Within PET-OMat-S (machine-learned potential), zinc-blende ScN [F-43m, No. 216] is found to have an atomic volume of 14.7 A^3/atom. In experiments on ScN (Fm-3m), the volume is 10.94 Å³/atom (diffraction). AuCuSn2 [P-6m2, No. 187] was studied in DFT (PBE), where its atomic volume equals 21.5 A^3/atom.